Computed values

ThCr2Si2-type BaCo2As2 by DFT (PBE) → cell length a 3.972 Å, unit cell dimension c 12.58 Å; vs measured: a = 3.954, c = 12.641 Å (ThCr2Si2-type body-centered tetragonal, 300 K, powder XRD)